## GeSb2Te4, sheet
DFT-PBEsol results
remark: without LO-TO splitting
highest zone-center phonon frequency: 176 cm-1

## Ta3Nb3Pb2 (Pmm2)
MACE-MPA-0 (machine-learned potential) results
remark: without LO-TO splitting
highest zone-center phonon frequency: 152 cm-1

## MoRu2Al (Fm-3m, No. 225)
PW91 results
remark: without LO-TO splitting
highest zone-center phonon frequency: 309 cm-1

## Cd2MgZnS4 (P222_1, No. 17)
MACE-MPA-0 (machine-learned potential) results
remark: without LO-TO splitting
highest zone-center phonon frequency: 344 cm-1

## SiC2 (P-3m1, No. 164), (0001) plane strained biaxially by +1%
Tersoff (force field) results
remark: without LO-TO splitting
highest zone-center phonon frequency: 2624 cm-1

## InGa3As2Sb2 (Cmm2, No. 35), (001) plane strained biaxially by +2%
DFT-PBE results
remark: without LO-TO splitting
highest zone-center phonon frequency: 215 cm-1

## TiNbGe2Si2 (C2, No. 5)
MACE-MPA-0 (machine-learned potential) results
remark: without LO-TO splitting
highest zone-center phonon frequency: 352 cm-1

## CaMgZn4As4 (P2/m, No. 10), under biaxial strain of -3.6% in the (001) plane, other dimensions fixed
DFT-PBEsol results
remark: without LO-TO splitting
highest zone-center phonon frequency: 258 cm-1

## Sn3N4 (I-43d, No. 220)
DFT-PBEsol results
remark: without LO-TO splitting
highest zone-center phonon frequency: 698 cm-1

## WMo2 (Fmmm, No. 69), (001) plane strained biaxially by -1.5%
EAM (force field) results
remark: without LO-TO splitting
highest zone-center phonon frequency: 256 cm-1

## B2 NiMn (Pm-3m, No. 221), (001) plane strained biaxially by -2%
MEAM (force field) results
remark: without LO-TO splitting
highest zone-center phonon frequency: 298 cm-1

## CdZn3Se2Te2 (Pm, No. 6)
MACE-MPA-0 (machine-learned potential) results
remark: without LO-TO splitting
highest zone-center phonon frequency: 196 cm-1

## Sn2Ge3Se3Te2 (R3m)
DFT-PBE results
remark: without LO-TO splitting
highest zone-center phonon frequency: 180 cm-1

## ZnSiN2 (P3m1, No. 156), P = 3 GPa
DFT (LDA) results
remark: without LO-TO splitting
highest zone-center phonon frequency: 1032 cm-1

## CdSe (P6_3mc, No. 186), keeping the CdS lattice
DFT-PBEsol results
remark: without LO-TO splitting
highest zone-center phonon frequency: 230 cm-1

## high-temperature tetragonal NbPO5, (001) plane strained biaxially by -3%
PET-OMat-S (machine-learned potential) results
remark: without LO-TO splitting
highest zone-center phonon frequency: 1193 cm-1

## Mg2CdZnO4 (P4/mmm, No. 123), (110) plane strained biaxially by -1%
MACE-MPA-0 (machine-learned potential) results
remark: without LO-TO splitting
highest zone-center phonon frequency: 560 cm-1

## Pb3Mo2O7 (I4/mmm, No. 139)
MACE-MPA-0 (machine-learned potential) results
remark: without LO-TO splitting
highest zone-center phonon frequency: 507 cm-1

## SnGeS2 (P4/mmm)
PET-OMAD-S (machine-learned potential) results
remark: without LO-TO splitting
highest zone-center phonon frequency: 164 cm-1

## NaSb (P4/mmm, No. 123), (001) plane strained biaxially by +2%
DFT-PBEsol results
remark: without LO-TO splitting
highest zone-center phonon frequency: 175 cm-1

## AuCo3In4 (P3m1)
MACE-MPA-0 (machine-learned potential) results
remark: without LO-TO splitting
highest zone-center phonon frequency: 201 cm-1

## LaAlInN3 (P3m1)
DFT-PBEsol results
remark: without LO-TO splitting
highest zone-center phonon frequency: 575 cm-1

## Tl2Li2SnS4 (Ibam, No. 72)
MACE-MPA-0 (machine-learned potential) results
remark: without LO-TO splitting
highest zone-center phonon frequency: 376 cm-1

## Pb2SeTe (R-3m)
DFT-PBEsol results
remark: without LO-TO splitting
highest zone-center phonon frequency: 123 cm-1

## MgZnTe2 (P3m1, No. 156)
DFT-PBEsol results
remark: without LO-TO splitting
highest zone-center phonon frequency: 262 cm-1

## Pb2HfTiO6 (R3m, No. 160)
SevenNet-0 (machine-learned potential) results
remark: without LO-TO splitting
highest zone-center phonon frequency: 773 cm-1

## Nb2C (P-3m1), +2.4% biaxial strain in the (0001) plane
MACE-MPA-0 (machine-learned potential) results
remark: without LO-TO splitting
highest zone-center phonon frequency: 520 cm-1

## PtPdCd2 (C2/m, No. 12)
PET-OMAD-S (machine-learned potential) results
remark: without LO-TO splitting
highest zone-center phonon frequency: 203 cm-1

## NaZnAs (P4/nmm, No. 129), under biaxial strain of +2.25% in the (001) plane, other dimensions fixed
DFT-PBE results
remark: without LO-TO splitting
highest zone-center phonon frequency: 208 cm-1

## AlB2N2P (Cm, No. 8), -0.5% strain applied along the [001] axis
PET-MAD-S 1.6+D3(BJ) (machine-learned potential) results
remark: without LO-TO splitting
highest zone-center phonon frequency: 1403 cm-1

## delafossite CuInO2, (0001) plane strained biaxially by -1%
PET-OMat-S (machine-learned potential) results
remark: without LO-TO splitting
highest zone-center phonon frequency: 630 cm-1
expt.: unstrained CuInO2 (3-layer polytype, R-3m): highest zone-centre phonon 678 cm⁻¹ (powder, Raman)

## MgHg2SeTe2 (P3m1, No. 156)
revPBE+D3 results
remark: without LO-TO splitting
highest zone-center phonon frequency: 299 cm-1